Computed values

CaIr2Si2 in I4/mmm by r2SCAN+rVV10 => calculated VBM–CBM gap 0.00 eV
LaSiBr in P-3m1, no. 164 by r2SCAN+D4 => calculated VBM–CBM gap 0.00 eV
Na7LiLu8S16 in R-3m by HSE06 => calculated VBM–CBM gap 3.28 eV
ordered Cd0.25Zn0.75Se in P-43m, no. 215 by GW (G₀W₀@r2SCAN) => calculated VBM–CBM gap 2.37 eV [measured: Cd0.25Zn0.75Se (alloy, F-43m): band gap = 2.46 eV (film, 15 K, photoluminescence)]
Na7Lu8AuS16 in C2/m, no spin by HSE06 => calculated VBM–CBM gap 2.79 eV